DFT results

When Pd2Zn3 in #164 is calculated with BEEF-vdW, the density of states within about 0.2 eV of the Fermi level is 0.369 states/eV per atom.
When NiAs-type AlP is calculated with GGA-PBEsol, the density of states within about 0.2 eV of the Fermi level is 0.180 states/eV per atom and the mean Fermi velocity is 5.731 10⁵ m/s.
We ran PBEsol+DMFT on Mn2Co5Pt in #99 (+1% biaxial strain parallel to (110)) and found that its largest lasting moment of a d shell in the paramagnet is 3.512 μB and its largest instantaneous moment of a d shell is 3.684 μB.
When Magnéli phase V9O17 (+1.5% biaxial strain parallel to (001)) is calculated with GGA-PBEsol, the volume is 9.9 Å³ per atom. As measured, unstrained V9O17 (P-1) has a volume of 9.96 Å³/atom (diffraction).
When Ga8Te3Se5 in P3m1 is calculated with r²SCAN+D3(BJ), the calculated smallest direct gap is 0.852 eV.
When Ru2CoPt4Ag in #123 is calculated with PET-OMat-S (machine-learned potential), the bulk modulus is 212 GPa.
When ordered In0.8Al0.2P0.8Sb0.2 in #44 (+3% biaxial strain parallel to (001)) is calculated with DFT-LDA, the energy relative to the unstrained cell is 12.06 meV/atom and the mean in-plane stress, positive in tension is 2.438 GPa.
When ordered Mg0.25Zn0.75Ni in #123 is calculated with MACE-MPA-0 (machine-learned potential), the volume is 12.5 Å³ per atom.
We ran GGA-PBEsol on CaSeF in #12 and found that its formation energy is -2.44 eV per atom.
When tetragonal CsPbBr3 (+1.2% biaxial strain parallel to (001)) is calculated with PET-MAD-S 1.6 (machine-learned potential), the volume is 41.4 Å³ per atom. Experimentally, unstrained CsPbBr3 (Pnma) has a volume of 39.83 Å³/atom (diffraction).
We ran r²SCAN+D3(BJ)-ATM on ordered Y3Au2Al0.5Ga0.5 in #47 and found that its volume is 22.8 Å³ per atom.
We ran r²SCAN on Ti3IrCo2 in #164 ([1-100] axis strained uniaxially by +1%) and found that its density of states within about 0.4 eV of the Fermi level is 0.573 states/eV per atom, its spin polarisation near the Fermi level is 59.12 % and its largest spin moment on one atom is 1.534 μB.
When Fe2AlSe2 in #139 is calculated with GGA-PBEsol, the density is 5.767 g/cm³, the mean distance to the nearest neighbour is 2.575 Å, the lattice constant a is 3.512 Å, the lattice constant c is 13.85 Å and the mean distance from the Al site to its 12 nearest neighbours is 3.191 Å.
We ran DFT-LDA on MgPb2SnTe3S in Pm and found that its calculated smallest direct gap is 0.611 eV.
We ran r²SCAN on VS in #186 and found that its formation energy is -0.89 eV per atom. In the lab, VS (phase not stated) shows a formation enthalpy of -188 kJ/mol (298 K).
We ran SevenNet-l3i5 (machine-learned potential) on Ru6Rh6CuNi3 in #42 and found that its bulk modulus is 255 GPa.
We ran SevenNet-0 (machine-learned potential) on Ca2TaPt4Si3 in #115 (remark: without LO-TO splitting) and found that its highest zone-center phonon is 368 cm⁻¹.
We ran r²SCAN+rVV10 on SrAu5Zn in #119 (remark: doubtful: the k-mesh, or the interpolation on it, may be too coarse) and found that its density of states within about 0.2 eV of the Fermi level is 0.355 states/eV per atom.
We ran DFT-LDA on FeTi2Si2 in #12 (-3% biaxial strain parallel to (001)) and found that its calculated band gap is 0.00 eV.
When Na2LiSbS4 in #82 (constrained to the Na2LiSbSe4 lattice) is calculated with HSE (remark: doubtful), the electron effective mass is 0.43 electron masses.
We ran r²SCAN+D3(BJ)-ATM+SOC on Y5HfN6 in #12 (P = 15 GPa) and found that its density of states within about 0.4 eV of the Fermi level is 0.113 states/eV per atom.
When NpNi2 in #166 ([0001] axis strained uniaxially by +1.5%) is calculated with PET-OMat-S (machine-learned potential), the volume is 14.5 Å³ per atom. As measured, unstrained NpNi2 (Fd-3m) has a volume of 14.90 Å³/atom (diffraction).
When Mg2PbZnSe4 in #6 is calculated with SCAN, the volume is 27.0 Å³ per atom.
When Ga2Al2NP3 in Cm (+1% biaxial strain in the (100) plane) is calculated with GGA-PBEsol, the volume is 17.7 Å³ per atom.